Computed values

LiCoOSe [R3m] | PET-OMat-S (machine-learned potential) | elastic stiffness c11: 179.9 GPa | elastic stiffness c12: 62.94 GPa | elastic stiffness c13: 8.27 GPa | elastic stiffness c33: 37.88 GPa | elastic stiffness c44: -14.50 GPa
CoNi3B2 [Fmm2], -1.5% uniaxial strain along [001] | PET-OMat-S (machine-learned potential) | energy difference ΔE with respect to the unstrained lattice: 2.189 meV per atom | axial stress under uniaxial loading (tensile positive): -5.370 GPa
In2GaAl3N6 [Cm], -0.8% uniaxial strain along [010] | PBE0@PBE | calculated bandgap energy: 3.29 eV
Sn2PO4Cl [Ama2], -0.8% biaxial strain in the (001) plane | PBEsol | hole eff. mass (directional harmonic avg.): 0.637 m_0 | energy difference ΔE with respect to the unstrained lattice: 0.815 meV per atom | ⟨σ∥⟩ (tension positive): -0.691 GPa
antifluorite dilithium telluride [Fm-3m] | HSE06@PBE | calculated bandgap energy: 3.12 eV
rhombohedral tungsten(IV) sulfide, -3% biaxial strain in the (0001) plane | GFN1-xTB (tight binding) | volume: 16.1 Å^3/atom; vs experimental value: unstrained WS2 (R3m): volume = 17.74 Å³/atom (diffraction)
Janus SnSSe [P3m1] | r²SCAN (remark: doubtful: it includes the strain energy of another functional's geometry) | E_form: -0.45 eV/atom
TaVMoO8 [Cm], -4.5% biaxial strain in the (100) plane | PBEsol | electron effective mass m*: 1.01 m_0
ordered As2S0.5Se2.5, 2D sheet | PBE (remark: doubtful) | hole eff. mass (directional harmonic avg.): 0.798 m_0
NbSi7C8 [P3m1], +3% biaxial strain in the (0001) plane | PET-MAD-S 1.6 (machine-learned potential) | volume: 11.4 Å^3/atom
cubic gallium mononitride | PBE | a-axis length: 4.549 Å | theoretical density: 5.910 g/cm^3 | mean nearest-neighbor separation: 1.970 Å | shortest N nearest-neighbour distance: 1.970 Å | longest center-to-vertex distance in the N coordination polyhedron: 1.970 Å; vs experimental value: a = 4.52 Å (β), density = 6.08 g/cm³ (zincblende)
AlGaAsN [I2_12_12_1] | PET-OMat-S (machine-learned potential) | wavenumber of the lowest-lying optical phonon at the Brillouin zone centre (negative if imaginary): 111.8 cm-1